DFT results

1. BeCdGe2P4 in I-4: PET-OMAD-S (machine-learned potential) elastic constant C44 55.20 GPa, Poisson's ratio (Hill average) 0.271, longitudinal speed of sound in a polycrystal 5.750 km/s, transverse speed of sound in a polycrystal 3.224 km/s, elastic Debye temperature 396.3 K
2. Cd4Zn2Se2Te3S in P1, -1% isotropic strain within the (100) plane: GGA-PBEsol (remark: without LO-TO splitting) highest zone-center phonon frequency 290 cm⁻¹
3. TiNi2Si in Fm-3m: r2SCAN+rVV10 density of states within about 0.2 eV of the Fermi level 0.575 states/eV per atom, mean Fermi velocity 3.223 10⁵ m/s
4. NiCu2 in Cmcm: EAM (force field) highest zone-centre vibration of the computed cell 275.0 cm⁻¹
5. ordered Mg0.2Zn0.8S0.2Se0.8 in I-4m2: HSE volume 23 Å³ per atom
6. SrPdH4 in Immm: GGA-PBEsol hole mass (harmonic mean over directions) 0.657 m_e, shear modulus (Hill average) 18.21 GPa, Young's modulus (Hill average) 47.46 GPa, Poisson's ratio (Hill average) 0.303, longitudinal speed of sound in a polycrystal 3.731 km/s
7. TaNi4 in I4/m: DFT-LDA density of states within about 0.2 eV of the Fermi level 1.177 states/eV per atom
8. ordered CdS0.8Se0.2 in Cm, uniaxial [010] strain of +4.5%, laterally clamped: r²SCAN energy relative to the unstrained cell 13.77 meV/atom, uniaxial stress, positive in tension 3.670 GPa
9. TaRh in P2_1/m: SG4 volume 16 Å³ per atom
10. MgO2 in Pa-3, +1.5% uniaxial strain along [001]: r²SCAN volume 9 Å³ per atom
11. Al2B3As3Sb2 in Imm2: MS1 (remark: doubtful: it includes the strain energy of another functional's geometry) formation energy 0.1 eV per atom
12. Ge9C in R3m, [0001] axis strained uniaxially by +0.8%: r2SCAN+rVV10 density of states within about 0.2 eV of the Fermi level 0.063 states/eV per atom, energy relative to the unstrained cell 0.735 meV/atom, uniaxial stress, positive in tension 1.417 GPa
13. Ag2Cu in P4/mmm: GGA-PBEsol density of states within about 0.2 eV of the Fermi level 0.282 states/eV per atom, Drude plasma energy (mean over directions) 8.652 eV, Drude plasma energy (in the basal plane) 8.671 eV, Drude plasma energy (along c) 8.613 eV, resistivity times mean free path, ρλ (mean over directions) 8.175 10⁻¹⁶ Ω m², resistivity times mean free path, ρλ (in the basal plane) 7.981 10⁻¹⁶ Ω m²
14. ordered Ba0.25Ca0.75HN in I4mm: r²SCAN density 3.324 g/cm³, mean distance to the nearest neighbour 1.456 Å, lattice constant a 5.175 Å, lattice constant c 11.85 Å, mean distance from Ba to its 10 nearest neighbours 2.654 Å, mean distance from Ca to its 10 nearest neighbours 2.591 Å
15. ordered Sn0.5Ge0.5S in Pm: HSE theoretical smallest direct gap 1.160 eV
16. ordered Cd0.25Zn0.75Se0.75Te0.25 in Pmm2, [010] axis strained uniaxially by -1.2%: GGA-PBEsol volume 25 Å³ per atom
17. Cu2HgSnSTe2Se in Cm: PET-OMat-S (machine-learned potential) formation energy -0.2 eV per atom
18. CdThF6 in Fm-3m, on the lattice of CaThF6: HISS theoretical smallest direct gap 9.190 eV
19. SrSnN2 in I-42d: SOGGA hole mass (harmonic mean over directions) 0.558 m_e
20. ZrTiPd in P4/nmm: PET-OMat-S (machine-learned potential) (remark: doubtful: it relaxed to a cell whose proportions differ from the given one's by over 8%) volume 18 Å³ per atom
21. AgCuZnGeTe4 in I-4: r²SCAN lattice constant a 6.130 Å, lattice constant c 12.29 Å, density 5.897 g/cm³, mean distance to the nearest neighbour 2.607 Å
22. Cr2Se3 in R-3c: GGA-PBEsol volume 19 Å³ per atom [observed: Cr2Se3 (R-3): volume = 19.49 Å³/atom (diffraction)]
23. BaHfN2 in I-42d: r²SCAN hole mass (harmonic mean over directions) 0.806 m_e
24. ordered HfS0.5Se0.5Te in P3m1: optB88-vdW bulk modulus 32 GPa